{"compound": "ordered Hf₀.₂Zr₀.₈N", "space_group": "R-3m", "method": "r2SCAN", "remark": "doubtful: it includes the strain energy of another functional's geometry", "formation enthalpy [eV per atom]": -1.99}
{"compound": "MnFe2Ni3", "space_group": "P4/mmm", "method": "PET-OMat-S (machine-learned potential)", "formation enthalpy [eV per atom]": -0.04}
{"compound": "B2 MgLa", "space_group": "Pm-3m", "method": "PBE", "bulk modulus [GPa]": 35}
{"compound": "Cd₃ZnS₂Se₂", "space_group": "Cmm2", "method": "PBEsol", "remark": "without LO-TO splitting", "highest optical phonon frequency at Γ [cm-1]": 279}
{"compound": "chromium manganese sulfide (CrMnS₂)", "space_group": "Imm2", "method": "PBE", "formation enthalpy [eV per atom]": -0.50}
{"compound": "magnesium lead oxide (MgPbO₂)", "space_group": "P4/nmm", "system": "+1.6% uniaxial strain along [001], other dimensions held", "method": "PBEsol", "mean nearest-neighbour distance [angstrom]": 2.155, "distance from magnesium to the closest atom in its first coordination shell [angstrom]": 1.991, "distance from magnesium to the furthest atom in its first coordination sphere [angstrom]": 1.991}
{"compound": "MnCoSn2O6", "space_group": "R3", "system": "-1.2% biaxial strain in the (0001) plane", "method": "PBEsol", "cell volume per atom [Å^3/atom]": 11.3}
{"compound": "BaH2", "space_group": "P42/mnm", "method": "TPSS", "remark": "doubtful: it includes the strain energy of another functional's geometry", "total energy with respect to the P63/mmc structure [meV atom⁻¹]": 154.3}
{"compound": "lithium iron fluoride (Li₅FeF₈)", "space_group": "Cmmm", "method": "r2SCAN", "largest atomic spin magnetic moment [μ_B]": 4.260}
{"compound": "BaSrTi2O6", "space_group": "P4/mmm", "system": "at 1.5 GPa", "method": "rev-vdW-DF2", "calculated direct band gap [eV]": 1.850, "measured": "BaSrTi2O6 (alloy, Pm-3m): smallest direct gap = 3.96 eV (film, optical transmittance)"}
{"compound": "RuCu2Co2", "space_group": "I4/mmm", "method": "PBE", "D(E) averaged from about 0.2 eV below to about 0.2 eV above E_F [states/eV per atom]": 0.978, "spin polarisation in the vicinity of the Fermi level [%]": -34.51, "largest atomic spin magnetic moment [μ_B]": 1.640}
{"compound": "Zn₂Hg₄S₃Te₃", "space_group": "P3m1", "system": "on the lattice of Cd2Hg4S3Te3", "method": "PBEsol", "mean nearest-neighbour distance [angstrom]": 2.617, "⟨d_NN⟩ (Zn site, 4-fold coordination) [angstrom]": 2.573}
{"compound": "rock-salt HfN", "system": "-3% biaxial strain in the (001) plane", "method": "LDA", "D(E) averaged from about 0.2 eV below to about 0.2 eV above E_F [states/eV per atom]": 0.277, "avg. Fermi velocity v_F [10⁵ m/s]": 11.46, "E(ε) − E(0) [meV atom⁻¹]": 54.53, "average in-plane normal stress (+ tensile, − compressive) [GPa]": -28.12}
{"compound": "molybdenum cobalt nickel silicide (Mo₂CoNiSi₂)", "space_group": "R-3m", "system": "+2% biaxial strain in the (0001) plane", "method": "optB88-vdW", "D(E) averaged from about 0.2 eV below to about 0.2 eV above E_F [states/eV per atom]": 0.577}
{"compound": "HfZrO4", "space_group": "P21/m", "system": "+2.25% shear strain between [100] and [010]", "method": "PBE", "remark": "doubtful", "hole effective mass (harmonic mean over directions) [m₀]": 1.628}
{"compound": "chromium niobium vanadium nitride (CrNbVN₃)", "space_group": "P-6", "method": "PBE", "cell parameter a [angstrom]": 4.994, "unit-cell parameter c [angstrom]": 2.806, "density ρ [g/cm³]": 6.519, "mean nearest-neighbour distance [angstrom]": 1.949}
{"compound": "Ni₄As₃Bi", "space_group": "Pmm2", "method": "revPBE", "D(E) averaged from about 0.2 eV below to about 0.2 eV above E_F [states/eV per atom]": 0.634}
{"compound": "vanadium germanide (VGe₃)", "space_group": "Pm-3n", "system": "+2.4% uniaxial strain along [111]", "method": "RPBE", "D(E) averaged from about 0.2 eV below to about 0.2 eV above E_F [states/eV per atom]": 0.549, "spin polarisation in the vicinity of the Fermi level [%]": -35.25, "largest atomic spin magnetic moment [μ_B]": 1.379}
{"compound": "ordered SbTe₀.₅Se₀.₅", "space_group": "P3m1", "method": "SevenNet-0+D3(BJ) (machine-learned potential)", "polycrystalline shear modulus in the Voigt-Reuss-Hill approximation [GPa]": 12.92, "E_VRH [GPa]": 35.15, "second-order elastic constant C11 [GPa]": 70.24, "second-order elastic constant C12 [GPa]": 34.88, "second-order elastic constant C13 [GPa]": 34.39, "second-order elastic constant C33 [GPa]": 43.46}
{"compound": "hafnium niobium nitride (HfNbN₂)", "space_group": "P-6m2", "method": "r2SCAN", "D(E) averaged from about 0.2 eV below to about 0.2 eV above E_F [states/eV per atom]": 0.341, "avg. Fermi velocity v_F [10⁵ m/s]": 4.605}
{"compound": "manganese selenide (MnSe₂)", "space_group": "Fd-3m", "method": "HSE06", "calculated E_gap [eV]": 0.00}
{"compound": "gold aluminum sulfide (AuAlS₂)", "space_group": "P-3m1", "method": "HSE06", "calculated E_gap [eV]": 1.39}
{"compound": "Tm-Tb-Cr-Ni compound TmTb₂CrNi₂", "space_group": "Pnma", "method": "PBE", "cell volume per atom [Å^3/atom]": 21.1}
{"compound": "copper chromium sulfide (CuCrS₂)", "space_group": "R-3m", "system": "-2% uniaxial strain along [0001]", "method": "PBEsol", "CBM effective mass [m₀]": 0.75}